Calculations on Bi2Te2Se (space group R3m) (+1.6% uniaxial strain along [1-100]) with PBE+D3(BJ) yield an average strain perpendicular to the loading direction of -0.533 %.
Calculations on a free-standing 2D crystal of TaIrTe4 with GGA-PBEsol (remark: doubtful: the k-points may have missed a band edge, or a crossing of bands) yield an IP of 4.27 eV.
With optB88-vdW, we obtain for hexagonal BiNbSe4 (space group P-6m2) a ΔH_f of -0.34 eV atom⁻¹.
With GGA-PBE, we obtain for fcc Li (remark: doubtful: the k-mesh, or the interpolation on it, may be too coarse) a mean atomic volume of 20.2 Å³/atom. Experimentally, it has a volume of 21.35 Å³/atom (diffraction).
With r²SCAN, we obtain for chalcopyrite MgSiN2 (space group I-42d) (-2.4% biaxial strain in the (001) plane) a mean atomic volume of 10.4 Å³/atom.
With GGA-PBE, we obtain for trigonal Ba2CrMnO6 (space group P-3m1) a ΔH_f of -2.27 eV atom⁻¹.
Calculations on tetragonal Ba2HfPbO6 (space group P4/mmm) (+2.4% uniaxial strain along [001], other dimensions held) with PET-OMAD-S+D3(BJ) (machine-learned potential) yield an energy difference ΔE with respect to the unstrained lattice of 6.757 meV atom⁻¹ and a σ_uniaxial (tensile > 0) of 5.834 GPa.
With PBE+D3(BJ), we obtain for hexagonal NbW3S8 (space group P-6m2) (-2% biaxial strain in the (0001) plane) an a of 3.124 Å, a c lattice constant of 24.22 Å, a crystal density of 7.305 g/cm³, a mean nearest-neighbor separation of 2.408 Å, a shortest Nb nearest-neighbour distance of 2.430 Å and a maximum distance from Nb to its first-shell neighbors of 2.430 Å.
Calculations on tetragonal TaNbRu2 (space group P4/mmm) (-2.4% biaxial strain in the (001) plane) with PET-OMat-S (machine-learned potential) (remark: without LO-TO splitting) yield a highest phonon wavenumber at q = 0 (without LO–TO splitting) of 194 cm⁻¹.
With SevenNet-0 (machine-learned potential), we obtain for triclinic Sc2AlIn3N6 (space group P1) a mean atomic volume of 14.5 Å³/atom.
Calculations on B2 CsCl (-0.75% biaxial strain in the (001) plane) with CHGNet 0.3.0 (machine-learned potential) yield a mean atomic volume of 37.3 Å³/atom. Experimentally, unstrained CsCl (Pm-3m) has a volume of 34.84 Å³/atom (diffraction).
Calculations on beta-quartz GeO2 (space group P6222) with HSE06@PBE yield a calculated bandgap of 5.10 eV. When GeO2 (rutile, P42/mnm) is measured, the band gap is 4.68 eV.
With GFN1-xTB (tight binding), we obtain for rhombohedral Ge2Sn3 (space group R-3m) a mean atomic volume of 29.5 Å³/atom.
Calculations on trigonal TaNbN2 (space group P3m1) with GGA-PBEsol yield a ΔH_f of -0.92 eV atom⁻¹.
With GGA-PBEsol, we obtain for double perovskite Sr2GaTaO6 (space group Fm-3m) (+1% biaxial strain in the (110) plane) a crystal density of 6.975 g/cm³, a mean nearest-neighbor separation of 2.135 Å, a shortest Ta nearest-neighbour distance of 1.978 Å, a maximum distance from Ta to its first-shell neighbors of 1.986 Å and an out-of-plane strain normal to (110) of -0.700 %.
With MACE-MPA-0 (machine-learned potential), we obtain for cubic Mg3Sb2P4 (space group P-43m) (+3.6% biaxial strain in the (001) plane) a lowest optical phonon frequency at Γ (imaginary shown as negative) of 87.60 cm⁻¹.
Calculations on β-Si3N4 (+2.4% biaxial strain in the (0001) plane) with GGA-PBEsol yield an energy difference ΔE with respect to the unstrained lattice of 20.16 meV atom⁻¹ and a mean biaxial stress (tension positive) of 12.51 GPa.
Calculations on tetragonal In2TeSe (space group P4/mmm) (at 1.5 GPa) with MACE-MPA-0 (machine-learned potential) yield a mean atomic volume of 25.3 Å³/atom.
With GW (G0W0 from PBE), we obtain for dolomite-type BaB2TiO6 a calculated direct band gap of 4.664 eV.
Calculations on a sheet of Fe2AsI (+1% uniaxial strain in its plane, at right angles to a shortest lattice vector, other dimensions held) with HSE yield a highest spin moment of any atom of 3.228 μ_B.
Calculations on orthorhombic SnGeO4 (space group Pmn2_1) (+2% biaxial strain in the (010) plane, other dimensions held) with vdW-DF-cx yield a calculated bandgap of 0.00 eV.
Calculations on NiAs-type MoN (space group P63/mmc) with LAK yield a density of states within about 0.2 eV of the Fermi energy of 0.479 states/eV per atom and an average Fermi velocity of 6.850 10⁵ m/s.
With GGA-PBEsol, we obtain for cubic spinel CdIn2O4 (-0.75% biaxial strain in the (001) plane) a mean atomic volume of 13.7 Å³/atom. In experiments on unstrained CdIn2O4 (Fd-3m), the volume is 13.75 Å³/atom (diffraction).
Calculations on monoclinic Fe3PdNi2 (space group C2/m) (+1% biaxial strain in the (001) plane) with EAM (force field) yield an energy difference ΔE with respect to the unstrained lattice of 1.892 meV atom⁻¹ and a mean biaxial stress (tension positive) of 2.481 GPa.